First-principles data

r2SCAN predicts that RuCo₂NiAl₂ (P3m1) (remark: doubtful) has an atomic volume of 11.9 Å3/atom. PBEsol gives NaCuMnSe2 (Cm) (+1.6% biaxial strain in the (001) plane) an atomic volume of 20.3 Å3/atom. r2SCAN predicts that Si₅C₂Sn₃ (Cm) (uniaxial strain ε = +2% along [010]) has an atomic volume of 18.9 Å3/atom. PBEsol predicts that Mg₂CdZnSe₄ (I-42m) has an atomic volume of 25.6 Å3/atom. r²SCAN+rVV10 gives Ni₂AuCuIn₈ (P422) an atomic volume of 19.2 Å3/atom. PET-OMAD-S (machine-learned potential) predicts that Rb₂SrCdAs₂ (P-4m2) has an atomic volume of 32.4 Å3/atom. PBEsol predicts that FeMnAl₂ (P4/mmm) has an atomic volume of 12.0 Å3/atom. PBEsol gives beta-iron monoboride (Pnma) an atomic volume of 7.8 Å3/atom. Experiment gives it a volume of 8.23 Å³/atom (300 K, diffraction). SevenNet-0 (machine-learned potential) gives GaAl₃As₂P₂ (Pm) an atomic volume of 22.1 Å3/atom. r2SCAN gives Zn₃HgSSe₃ (Pm) an atomic volume of 23.5 Å3/atom. PBEsol+U predicts that TiO2 (P63/mmc) (at 6 GPa) has an atomic volume of 23.4 Å3/atom. When TiO2 (P42/mnm) at ambient pressure is measured, the volume is 10.38 Å³/atom (diffraction). MACE-MPA-0 (machine-learned potential) predicts that CsPtO6I (P312) has an atomic volume of 19.0 Å3/atom. LDA predicts that CO2 (Fm-3m) (at 4 GPa) has an atomic volume of 6.9 Å3/atom. In experiments on CO2 (Pa-3) at ambient pressure, the volume is 14.82 Å³/atom (150 K, diffraction). r2SCAN gives Zr₄Ni₅Pt₃Sn₄ (P-43m) an atomic volume of 16.6 Å3/atom. MACE-MPA-0 (machine-learned potential) predicts that TiTaO₄ (I-4m2) ((001) in-plane biaxial strain of +0.8%) has an atomic volume of 12.6 Å3/atom. PBEsol gives Ba₃NiO₄ (R-3c) ((0001) in-plane biaxial strain of +0.5%) an atomic volume of 17.9 Å3/atom. SOGGA11 gives Hg₂Pb₂SSe₃ (P3m1) an atomic volume of 36.6 Å3/atom. PBEsol gives LaPtBiO (P4/nmm) an atomic volume of 20.5 Å3/atom. r²SCAN+rVV10 gives CrMnSe₄ (C2/m) an atomic volume of 20.6 Å3/atom. HSE06+D3 gives Rn (Im-3m) an atomic volume of 76.7 Å3/atom. PET-OMat-S (machine-learned potential) gives FeMnPt3Ni (P4mm) (at 2 GPa) (remark: not the ground state) an atomic volume of 13.1 Å3/atom. PBEsol gives Sr₂Mg₂SiGe (P2₁/m) an atomic volume of 25.4 Å3/atom. LDA predicts that Sb₂Se₂S (R3m) has an atomic volume of 24.3 Å3/atom. PET-OMAD-S (machine-learned potential) gives Cs2SiH6 (Fm-3m) (+2% uniaxial strain along [001]) an atomic volume of 16.4 Å3/atom.